When TeSe$_3$O$_8$ (Ama2) is calculated with rVV10, the average volume per atom is 15.5 Å3/atom.
We ran rSCAN on IrZn6 (Fm-3m) and found that its D(E) averaged from about 0.2 eV below to about 0.2 eV above E$_F$ is 0.293 states/eV per atom.
We ran MS0 on rock-salt SnSe and found that its average volume per atom is 26.8 Å3/atom. Experiment gives SnSe (Fm-3m) a volume of 27.27 Å³/atom (diffraction).
We ran HISS on Ir$_3$Nb$_2$Mg (P4/mmm) and found that its computed band-gap energy is 0.00 eV.
When CuZrSi$_2$ (P4/nmm) is calculated with mBEEF, the ΔE$_f$ is -0.48 eV/atom.
We ran PET-OMAD-S (machine-learned potential) on LaTeI (P4/nmm) and found that its average volume per atom is 34.1 Å3/atom.
When SnZnO$_3$ (Amm2) is calculated with DFT-LDA (remark: without LO-TO splitting), the highest Γ-point phonon frequency is 741 cm⁻¹.
When Si7C (P-4m2) (-0.8% biaxial strain in the (110) plane) is calculated with LAK, the average volume per atom is 17.4 Å3/atom.
We ran HISS on Cu$_4$AuRh (F$\bar{4}$3m) and found that its Poisson's ratio ν$_H$ in the Hill approximation is 0.331, its longitudinal wave velocity of the polycrystalline aggregate is 4.462 km s⁻¹, its polycrystalline shear wave velocity is 2.244 km s⁻¹ and its Debye temperature from elastic constants is 318.8 K.
We ran MACE-MPA-0 (machine-learned potential) on Al$_2$CuCo$_3$ (P4mm) (-3% (001) biaxial strain) (remark: without LO-TO splitting) and found that its highest Γ-point phonon frequency is 285 cm⁻¹.
We ran PBEsol+D3(BJ) on SnCdAg$_2$S$_4$ (I$\bar{4}$2m) (fixed Ag$_2$ZnSnS$_4$ cell) and found that its computed minimum vertical band gap is 0.234 eV.
We ran DFT-LDA on SnSiO$_4$ (Cmmm) (-1.5% (001) biaxial strain) and found that its computed band-gap energy is 2.24 eV.
When spinel Ti$_2$MgO$_4$ (+2% [001] uniaxial strain, lateral dimensions fixed) is calculated with PET-MAD-S 1.6 (machine-learned potential), the ΔE vs. the undeformed cell is 3.022 meV/atom and the uniaxial stress (tension positive) is 4.505 GPa.
When Ba2LaTaO6 (C2/m) is calculated with r²SCAN, the lowest optical phonon frequency at Γ (imaginary shown as negative) is 62.46 cm⁻¹.
We ran r²SCAN on Mg3Zn3S2Se4 (Cm) and found that its ε$_s$ is 7.9.
We ran TPSS on Au$_2$GeTe$_3$ (Imm2) (remark: doubtful: it includes the strain energy of another functional's geometry) and found that its ΔE$_f$ is 0.05 eV/atom.